Calculated properties

With r²SCAN, we obtain for ZnGeO3 [C2/m] a ΔHf of -1.70 eV per atom.
Calculations on NaBGeO₄ [No. 82] with HSE yield a ΔHf of -2.15 eV per atom.
With RPA@r2SCAN, we obtain for NaYBi₂O₆ [No. 146] a ΔHf of -1.90 eV per atom.
With r²SCAN, we obtain for CaCo₃SnGe [No. 187] a ΔHf of -0.02 eV per atom.
Calculations on ScAl5N6 [P31m] with LAK (remark: doubtful: it includes the strain energy of another functional's geometry) yield a ΔHf of -1.62 eV per atom.
Calculations on KSiH₃ (potassium silanide) [No. 11] with WC yield a ΔHf of -0.21 eV per atom.
Calculations on Pt₅Rh [No. 123] with PET-OMat-S (machine-learned potential) yield a ΔHf of -0.01 eV per atom.
With r²SCAN, we obtain for Ba₂CuAl [No. 160] a ΔHf of -0.12 eV per atom.
With HSE, we obtain for CaInP [No. 156] (remark: doubtful: it includes the strain energy of another functional's geometry) a ΔHf of -0.72 eV per atom.
Calculations on FePd₃Al₄ [No. 123] with SCAN (remark: doubtful: it includes the strain energy of another functional's geometry) yield a ΔHf of -0.86 eV per atom.
Calculations on Hf₄CoAl [No. 97] with rVV10 yield a ΔHf of -0.23 eV per atom.
Calculations on CuInS₂ (copper indium sulfide) [No. 156] with r²SCAN yield a ΔHf of -0.58 eV per atom. In experiments on CuInS2 (I-42d), the formation enthalpy is -221.7 kJ/mol, or -0.5744 eV/atom.
With GGA-PBEsol, we obtain for CsKHgSe₂ [No. 119] a ΔHf of -0.71 eV per atom.
Calculations on Ti₂SiO [No. 160] with r2SCAN+D3(BJ) yield a ΔHf of -1.53 eV per atom.
With PET-OMat-S (machine-learned potential), we obtain for L12 CrPd₃ (remark: not the ground state) a ΔHf of -0.09 eV per atom.
Calculations on Fr2Na3I5 [C2/m] with PET-MAD-S 1.6 (machine-learned potential) yield a ΔHf of -1.68 eV per atom.